DFT results

Ag3AsO4 (R3c) | DFT-r2SCAN | rms displacement along one axis at 0 K (Ag): 0.053 Å | rms displacement along one axis at 0 K (As): 0.040 Å | rms displacement along one axis at 0 K (O): 0.066 Å
Sr2GdCu2NbO8 (I4/mcm) | DFT-r2SCAN | Neel temperature: 254 K
PdLa2O4 (Cmce, #64) | r²SCAN shifted to the HSE06 gap | direct absorption at 589 nm: 48 per μm
Ga2Zn2Pt2Mg (R-3m, #166) | DFT-r2SCAN | field gradient Vzz (Pt): 11.0 ×10²¹ V/m² | field gradient's asymmetry (Pt): 0.00
Zn3YN3 (P63/mmc, #194) | HSE06+SOC | undoped carriers of each sign (900 K): 3.8e+14 per cm³
Ba2IrO4 (P21/c) | DFT-r2SCAN | field gradient Vzz (Ir): 42.0 ×10²¹ V/m² | field gradient's asymmetry (Ir): 0.12 | quadrupole coupling size (Ir): 829 MHz | highest NQR line (Ir): 415 MHz
tetragonal zirconia(001) with a lead sulfide (100) overlayer | r²SCAN+rVV10 with HSE06 band edges (remark: this method missed its lab check) | conduction offset (film less substrate): -0.94 eV
AuY8As3Te4 (R-3m, #166) | r²SCAN+rVV10 | field gradient Vzz (Au): 5.18 ×10²¹ V/m² | field gradient's asymmetry (Au): 0.00 | quadrupole coupling size (Au): 68.6 MHz | highest NQR line (Au): 34.3 MHz
Au2PdCa (P4/mmm, #123) | DFT-r2SCAN | field gradient Vzz (Au): -16.2 ×10²¹ V/m² | field gradient's asymmetry (Au): 0.27 | quadrupole coupling size (Au): 214 MHz | highest NQR line (Au): 108 MHz
LaNiIr2 (R-3m) | DFT-r2SCAN | field gradient Vzz (Ir): -25.5 ×10²¹ V/m² | field gradient's asymmetry (Ir): 0.08 | quadrupole coupling size (Ir): 504 MHz | highest NQR line (Ir): 252 MHz
Mo2ScO7F (P2/c, #13) | DFT-r2SCAN | electron polaron mass: 4.1 m_e | hole Frohlich coupling: 4.11 | hole polaron binding: 330 meV
rocksalt lithium iodide | LAK (remark: without LO-TO splitting) | highest zone-center phonon frequency: 72 cm⁻¹ [experiment: LiI (Fm-3m): highest zone-centre phonon 144 cm⁻¹ (film, far-infrared transmission)]
Sr4S3 (R-3m, #166) | r²SCAN+rVV10 | states at Fermi level: 0.18 per eV per atom | unenhanced Sommerfeld coefficient: 3.01 mJ/(mol K²)
ZnAuSrGe2 (I-4m2, #119) | DFT-r2SCAN | field gradient Vzz (Au): -9.36 ×10²¹ V/m² | field gradient's asymmetry (Au): 0.00 | quadrupole coupling size (Au): 124 MHz | highest NQR line (Au): 61.9 MHz
Mo4GaS8 (F-43m, #216) | DFT-r2SCAN | computed least direct gap: 0.42 eV
VMn3Se8 (R-3m, #166) | r²SCAN+SOC | magnetic anisotropy constant: -1.37 MJ/m³ | magnetic anisotropy energy: -0.55 meV per magnetic atom
IrAsS (Pca21, #29) | DFT-r2SCAN | field gradient Vzz (Ir): -5.34 ×10²¹ V/m² | field gradient's asymmetry (Ir): 0.16 | quadrupole coupling size (Ir): 105 MHz | highest NQR line (Ir): 52.9 MHz
Cs2KHgCl5 (Cmc21) | r²SCAN+rVV10 | quadrupole coupling size (Hg): 64.3 MHz | highest NQR line (Hg): 32.2 MHz
AuYGeTe3 (P21/m, #11) | r²SCAN+rVV10 | field gradient Vzz (Au): 29.1 ×10²¹ V/m² | field gradient's asymmetry (Au): 0.51 | quadrupole coupling size (Au): 385 MHz | highest NQR line (Au): 201 MHz
ZnCd4Se5 (R3m, #160) | r²SCAN+rVV10 | rms displacement along one axis at 298 K (Cd): 0.154 Å | rms displacement along one axis at 298 K (Zn): 0.132 Å | rms displacement along one axis at 298 K (Se): 0.132 Å
In3Au2La2 (C2/m, #12) | DFT-r2SCAN | quadrupole coupling size (Au): 93.6 MHz | highest NQR line (Au): 46.9 MHz
CaIr4B4 (P42/nmc), 193Ir Mössbauer spectrum | DFT-r2SCAN | quadrupole splitting (Ir): 1.77 mm/s | field gradient Vzz (Ir): 10.5 ×10²¹ V/m² | field gradient's asymmetry (Ir): 0.75
TiGeO3 (I4/m, #87) | r²SCAN+U+SOC | undoped Seebeck coefficient with scattering by density of states (900 K): -588 μV/K
Mg4AuIn (Pmmm) | DFT-r2SCAN | field gradient Vzz (Au): 22.7 ×10²¹ V/m² | field gradient's asymmetry (Au): 0.67 | quadrupole coupling size (Au): 301 MHz | highest NQR line (Au): 161 MHz
tetragonal lead titanate (100) with a bismuth oxyselenide (101) overlayer | r²SCAN+rVV10 with HSE06 band edges (remark: this method missed its lab check) | conduction offset (film less substrate): -1.21 eV
Hf3S4 (Cmmm) | DFT-r2SCAN | lowest plasmon: 20.95 eV | width of hyperbolic range: 0.00 eV
Zn5Co2La (Immm, #71) | DFT-r2SCAN | Curie Weiss temperature: 41 K | slowest magnon speed: 49 km/s
SnAlSe (R-3m, #166), hole carriers | HSE06+SOC | Seebeck coefficient at 600 K (doping 1e+18 per cm³): -18 μV/K | Seebeck coefficient at 600 K (doping 1e+19 per cm³): -17 μV/K | Seebeck coefficient at 600 K (doping 1e+20 per cm³): -4 μV/K
melt-quenched amorphous Zr0.3333O0.6667, iron dopant on a zirconium site, averaged over sites, E_F = E_VBM, chemical potentials from bcc Fe and ω-Zr | DFT-r2SCAN (remark: the same calculation in HSE06 failed its lab check; a learned potential made the glass) | formation energy (charge 0): 7.57 eV | formation energy (charge -1): 8.54 eV | formation energy (charge -2): 11.37 eV | formation energy (charge -3): 15.48 eV
BaCaNiGa (R3m) | r²SCAN+rVV10 | quadrupole coupling size (Ca): 0.588 MHz | highest NQR line (Ca): 0.126 MHz | field gradient Vzz (Ni): 3.17 ×10²¹ V/m² | field gradient's asymmetry (Ni): 0.40 | quadrupole coupling size (Ni): 12.4 MHz | highest NQR line (Ni): 6.37 MHz
a-Ba0.9La0.1O1.05/gallium nitride interface | r²SCAN with hybrid band edges (remark: a learned potential made the glass; this method failed a lab check: barrier for electrons) | electron barrier: 0.962 eV
RhRuMn2 (P4/mmm, #123) | r²SCAN+SOC | orbital moments (spins along c, Mn): 0.024 μB | orbital moments (spins along c, Ru): 0.078 μB | orbital moments (spins along c, Rh): 0.017 μB | orbital moments (spins along a, Mn): 0.025 μB | orbital moments (spins along a, Ru): 0.063 μB | orbital moments (spins along a, Rh): 0.009 μB